At the r2SCAN meta-GGA level, the (100) surface of VRe₃ (Pm-3n) (alternative slab cut) shows a surface energy per unit area of 3.06 J m-2.
At the r2SCAN meta-GGA level, Ni2CuGa4 (P4/mmm) shows a formation energy per atom of -0.23 eV per atom.
According to DFT (PBE), CaBe2N2 (P-3m1) (compare: structure) has a band-gap energy calculated with the Perdew–Burke–Ernzerhof functional of 1.93 eV.
According to r2SCAN meta-GGA, CoFeVO₄ (Imma) has a highest magnetic moment on any atom of 3.51 Bohr magnetons and a magnetization of 0.00 T.
According to r2SCAN meta-GGA, LaPtZnSi₂ (I4mm) has a ρ of 8.06 g/cc, a cohesive energy of the solid of 4.91 eV per atom and an electronic DOS g(E_F) of 0.258 per eV per atom.
According to r²SCAN+rVV10, La2BrCl2 (C2/m) has a ρ of 4.51 g/cc, an energy relative to the most stable decomposition products of 38 meV atom⁻¹ and a cohesive energy of the solid of 4.66 eV per atom.
At the HSE06 hybrid DFT level, Ca₂LuTaO₆ (P2₁/c) shows a calculated band gap E_g of 5.68 eV.
According to HSE06 hybrid DFT, La2Ti2Ge2O11 (C2/m) has a calculated minimum direct band gap of 4.09 eV.
At the a fit to the RPA's screening (on r²SCAN's bands) level, Ba3In2P4 (Pnnm) shows an inverse screening length μ of 1.17 Å⁻¹.
According to DFT (PBE), Y₂WO₆ (I-42m) has a ρ of 5.80 g/cc and a cohesive energy of the solid of 6.93 eV per atom. Experimentally, Y2WO6 (P21/m) has a density of 6630 kg/m³.
At the r2SCAN meta-GGA level, Mn2VO6 (P42/mnm) shows a total magnetic moment per atom of 0.00 μB/atom.
At the diffusion Monte Carlo on cohesion (with LDA's fixed nodes, against r²SCAN) level, NaMgSCl₇ (R3) shows a DMC correction to the cohesive energy of -0.03 eV per atom.
At the r²SCAN+D4 level, (C₄H₄N₂)(C₂N₂S)₂ (P-1) shows a calculated minimum direct band gap of 3.54 eV.
According to r2SCAN meta-GGA, Tl₂Pd₃S₄ (Fddd) has a gravimetric O₂ uptake in the first step of 3.0 %.
According to r2SCAN meta-GGA, LaRhZn2 (Pnma) has a shear modulus G of 29 GPa and a tensile modulus of 79 GPa.
At the HSEsol level, RbLaS2 (R-3m) shows a calculated minimum direct band gap of 2.00 eV, a ρ of 3.31 g/cc and an energy relative to the most stable decomposition products of 285 meV atom⁻¹.
At the r²SCAN+rVV10 level, KTi2VO6 (C2/m) shows a K_0 of 72 GPa.
According to r²SCAN+U, CrOCl (Pmmn) (remark: the magnetic order is undecided) has a total magnetic moment per atom of 1.00 μB/atom.
According to r2SCAN meta-GGA, Lu2Te4O11 (C2/c) has a formation energy per atom of -1.97 eV per atom.
According to r²SCAN+D4, CuTeSeCl (P2₁/c) has a V/N of 25.6 Å³ per atom.
According to PBE0, MgSiF6 (Fm-3m) has a calculated minimum direct band gap of 10.75 eV, a ρ of 2.80 g/cc and an energy relative to the most stable decomposition products of -40 meV atom⁻¹.
At the the RPA on formation and cohesion (on PBEsol's orbitals) level, palmierite-type Sr₃V₂O₈ shows a random-phase-approximation (RPA) formation energy of -2.99 eV per atom and a cohesive energy in the random-phase approximation of 5.58 eV per atom.
At the r²SCAN+rVV10 level, CsRbNaP (F-43m) shows a ρ of 3.61 g/cc, an energy relative to the most stable decomposition products of 72 meV atom⁻¹ and a cohesive energy of the solid of 1.88 eV per atom.
According to HSE06 hybrid DFT, K2ZnTe2 (Ibam) has a calculated minimum direct band gap of 3.09 eV. When it is measured, the band gap is 3.0 eV (powder, optical).
At the r²SCAN+U+V (U and V by linear response) level, Na₂HgMoF₄ (I4/m) (element: Mo) shows a maximum atomic moment m_max within r²SCAN+U+V of 2.06 Bohr magnetons.
According to DD-RSH-CAM with spin-orbit coupling, BaAg₂SnSe₄ (I222) has a calculated lowest direct band-to-band transition energy minus band gap in DD-RSH-CAM of 0.28 eV.
According to r²SCAN+rVV10, MgBr₂ (Fd-3m) (non-spin-polarized) has a ρ of 3.86 g/cc and a cohesive energy of the solid of 3.29 eV per atom. As measured, MgBr2 (P-3m1) has a density of 3.72 g/cm³ (given as specific gravity) and a cohesive energy of 214 kcal/mol (298 K).
According to r2SCAN meta-GGA, NaAuF6 (Fm-3m) has a formation energy per atom of -1.60 eV per atom.
According to HSE06 hybrid DFT, NaCrF₃ (Cc) has a calculated band gap E_g of 3.31 eV.
At the r²SCAN+U level, Li2SnV3O8 (Cc) shows a V/N of 10.3 Å³ per atom.
At the r2SCAN meta-GGA level, Na₂CuP (P6₃/mmc) shows a V/N of 18.1 Å³ per atom. In experiments on Na2CuP (Cmcm), the volume is 20.05 Å³/atom (diffraction).
According to r²SCAN+rVV10, Bi2Th5S13 (R-3m) has a total magnetic moment per atom of 0.00 μB/atom.